{"compound": "MnAuAl4", "space_group": "I422, no. 97", "system": "+1.5% uniaxial strain parallel to [001]", "method": "GGA-PBE", "magnetic moment [μB per atom]": 0.34}
{"compound": "Co2PdPtNi2", "space_group": "P3m1, no. 156", "system": "+0.8% uniaxial strain parallel to [0001]", "method": "EAM (force field)", "volume [Å³/atom]": 12.4}
{"compound": "CoNiSi4", "space_group": "P4/mmm", "system": "-4.5% biaxial strain in the (001) plane", "method": "WC", "electronic density of states near the Fermi level (within about 0.2 eV) [states/eV per atom]": 0.172}
{"compound": "ordered Hf0.25Ti0.75Si", "space_group": "Pm, no. 6", "method": "PET-MAD-S 1.6 (machine-learned potential)", "volume [Å³/atom]": 15.4}
{"compound": "AlB2P2As", "space_group": "Imm2, no. 44", "system": "-3% uniaxial strain parallel to [010]", "method": "GGA-PBEsol", "strain energy E_s [meV atom⁻¹]": 10.22, "σ (uniaxial, tension positive) [GPa]": -7.416}
{"compound": "NbVO4", "space_group": "I-4m2", "method": "GGA-PBE", "volume [Å³/atom]": 12.4}
{"compound": "niobium phosphide", "space_group": "P-6m2, no. 187", "method": "SCAN", "formation enthalpy [eV atom⁻¹]": -1.07}
{"compound": "HfSiS", "space_group": "P4/nmm, no. 129", "method": "GGA-PBEsol", "lowest optical-branch frequency at the BZ center (negative for an imaginary mode) [cm⁻¹]": 99.97}
{"compound": "PtNiGe2", "space_group": "Pmc21", "system": "+1.2% uniaxial strain along [010]", "method": "PET-OMat-S (machine-learned potential)", "strain energy E_s [meV atom⁻¹]": 0.761, "σ (uniaxial, tension positive) [GPa]": 1.287}
{"compound": "Hf3SnO8", "space_group": "C222, no. 21", "method": "r²SCAN", "electron band mass [m_e]": 0.76}
{"compound": "HfZrTiN3", "space_group": "Imm2, no. 44", "method": "GGA-PBEsol", "cell parameter a [Å]": 3.135, "unit-cell edge length b [Å]": 4.441, "c-axis lattice parameter [Å]": 9.396, "mass density [g/cm^3]": 9.130, "average nearest-neighbor distance ⟨d_NN⟩ [Å]": 2.187}
{"compound": "LaAgOSe", "space_group": "P3m1, no. 156", "system": "lattice fixed to that of LaAgOTe", "method": "HSE06+D3(BJ)", "theoretical smallest direct gap [eV]": 0.559}
{"compound": "In6AlP4As3", "space_group": "R3m, no. 160", "method": "GFN1-xTB (tight binding)", "volume [Å³/atom]": 26.2}
{"compound": "Ba3Zr2S7", "space_group": "I4/mmm, no. 139", "method": "r²SCAN", "theoretical smallest direct gap [eV]": 1.038, "experiment": "Ba3Zr2S7 (P42/mnm): band gap = 1.28 eV (single crystal, 295 K, photoluminescence peak)"}
{"compound": "orthorhombic SiS2", "space_group": "Ibam", "method": "PBE+D3(BJ)", "orientationally averaged effective hole mass (harmonic average) [m_e]": 1.512}
{"compound": "B4N3P", "space_group": "R-3m, no. 166", "system": "+3% shear, axes [1-100] and [11-20]", "method": "GFN1-xTB (tight binding)", "electron band mass [m_e]": 1.03}
{"compound": "Fe3TeO6", "space_group": "R3, no. 146", "method": "GGA-PBEsol", "electronic density of states near the Fermi level (within about 0.2 eV) [states/eV per atom]": 0.701, "spin polarisation near the Fermi level [%]": -45.54, "highest spin moment of any atom [Bohr magnetons]": 3.556}
{"compound": "ordered Li3P0.5As0.5", "space_group": "P-6m2, no. 187", "system": "biaxial ε_∥ = +3%, (10-10) plane", "method": "GGA-PBEsol", "orientationally averaged effective hole mass (harmonic average) [m_e]": 0.453}
{"compound": "graphite (carbon)", "space_group": "P63/mmc, no. 194", "method": "rVV10", "energy relative to the R-3m (form 1) phase [meV atom⁻¹]": 2.39}
{"compound": "wurtzite boron nitride", "method": "HSE", "theoretical bandgap [eV]": 6.73, "experiment": "BN (phase not stated): band gap = 5.9 eV (298 K)"}
{"compound": "wurtzite GaP", "space_group": "P63mc", "method": "GGA-PBE", "volume [Å³/atom]": 20.9, "experiment": "GaP (F-43m): volume = 20.24 Å³/atom (diffraction)"}
{"compound": "HgFI", "space_group": "P-4m2, no. 115", "method": "LDA", "formation enthalpy [eV atom⁻¹]": -1.10}
{"compound": "gallium nitride", "method": "optB88-vdW", "G_VRH [GPa]": 101.4, "Young's modulus (Voigt–Reuss–Hill average) [GPa]": 253.8, "elastic stiffness coefficient c11 [GPa]": 316.2, "elastic stiffness coefficient c12 [GPa]": 112.8, "elastic stiffness coefficient c13 [GPa]": 79.55, "experiment": "shear modulus = 121 GPa (hexagonal, Voigt average of measured single-crystal stiffnesses), Young's modulus = 308 GPa (single crystal), C11 = 390 GPa (single crystal, 300 K), C12 = 145 GPa (298 K), C13 = 106 GPa (wurtzite, single crystal, bulk)"}
{"compound": "ordered Mg0.5Cd0.5Te", "space_group": "P-4m2, no. 115", "system": "-2.4% uniaxial strain parallel to [001]", "method": "SevenNet-l3i5 (machine-learned potential)", "volume [Å³/atom]": 35.3}
{"compound": "Co7PtPd6", "space_group": "P4/mmm, no. 123", "method": "GGA-PBE", "electronic density of states near the Fermi level (within about 0.4 eV) [states/eV per atom]": 1.182, "spin polarisation near the Fermi level [%]": -72.17, "highest spin moment of any atom [Bohr magnetons]": 1.906}
{"compound": "Hg2ZnSTe2", "space_group": "P3m1, no. 156", "method": "MACE-MPA-0+D3(BJ) (machine-learned potential)", "formation enthalpy [eV atom⁻¹]": -0.18}
{"compound": "ordered Ta0.5Nb0.5N", "space_group": "Imm2, no. 44", "method": "RPBE", "electron band mass [m_e]": 0.46}
{"compound": "ordered AlAs0.5Sb0.5", "space_group": "P-4m2, no. 115", "system": "biaxial ε_∥ = +2%, (001) plane", "method": "SevenNet-l3i5 (machine-learned potential)", "volume [Å³/atom]": 27.7}
{"compound": "rubidium hexafluoromanganate(IV)", "space_group": "Fm-3m, no. 225", "method": "PBE0", "theoretical bandgap [eV]": 6.42}
{"compound": "ordered W0.25Mo0.75Se2", "space_group": "P-6m2, no. 187", "method": "PET-MAD-S 1.6+D3(BJ) (machine-learned potential)", "volume [Å³/atom]": 20.7}
{"compound": "ordered Zr0.25Ti0.75O2", "space_group": "P-4m2, no. 115", "method": "GGA-PBE", "cell parameter a [Å]": 3.861, "c-axis lattice parameter [Å]": 9.993, "mass density [g/cm^3]": 4.045, "average nearest-neighbor distance ⟨d_NN⟩ [Å]": 1.982, "shortest bond length from Ti to its first coordination sphere [Å]": 1.967, "distance from Ti to its farthest first-shell neighbor [Å]": 2.013}
{"compound": "LaYSc2O6", "space_group": "Cm", "system": "-1% biaxial strain in the (001) plane", "method": "vdW-DF-cx", "orientationally averaged effective hole mass (harmonic average) [m_e]": 1.868}